With DFT-PBEsol, we obtain for zinc-blende CdTe [F-43m] (-2% biaxial strain in the (111) plane) a V/N of 33.4 Å3/atom. Experiment gives unstrained CdTe (F-43m) a volume of 34.01 Å³/atom (diffraction).
With DFT (r2SCAN), we obtain for Rh₂CdIn [P4/mmm] a V/N of 16.3 Å3/atom.
With hybrid DFT (HSE06), we obtain for NbMo [Imma] a V/N of 16.4 Å3/atom.
With TM, we obtain for InBiS₂ [C2/m] a V/N of 25.4 Å3/atom.
Calculations on zinc-blende SiGe (under biaxial strain of +1.2% in the (111) plane) with DFT (r2SCAN) yield a V/N of 21.7 Å3/atom.
With PET-OMat-S (machine-learned potential), we obtain for HgAs₂ [Pna2₁] a V/N of 29.1 Å3/atom.
With BEEF-vdW, we obtain for ScAuO₂ [R3̄m] a V/N of 14.4 Å3/atom.
With DFT-PBEsol, we obtain for CaFe2O4-type SrIn₂O₄ (under biaxial strain of -2% in the (010) plane) a V/N of 12.9 Å3/atom. Measurements on unstrained SrIn2O4 (Pnma) find a volume of 13.10 Å³/atom (diffraction).